compound  space group  system  measured  theory  calculated energy gap [eV]
Zr3TlC  Cmcm  -  -  DFT-r2SCAN  0.00
YWN3  C2/c  -  -  DFT-HSE06  3.39
GaGeTe (gallium germanium telluride)  R-3m  -  -  an optimally tuned hybrid with spin-orbit coupling  0.84
ZrTiNbN4  Amm2  -  -  DFT-HSE06  0.00
TlNbO4  P2/c  -  -  DFT-r2SCAN  2.62
TiNb7Si8O32  I-42m  -  -  DFT-r2SCAN  0.00
PbSb2O6-type calcium metaantimonate  -  -  band gap 5.0 eV (powder, optical)  DD-r2SCANH with spin-orbit coupling  6.39
Ba3B2N4 (barium nitridoborate)  P212121  -  -  DFT-HSE06  3.56
Ba4ZrO6  R-3c  -  -  DD-RSH-CAM with spin-orbit coupling  5.78
K4ZnAs2  R-3m  -  -  r2SCANh  1.54
BaMg15Se8S8  Fmm2  no spin  -  r2SCANh  3.69
BaMgSi  P4/nmm  -  -  DFT-HSE06  0.00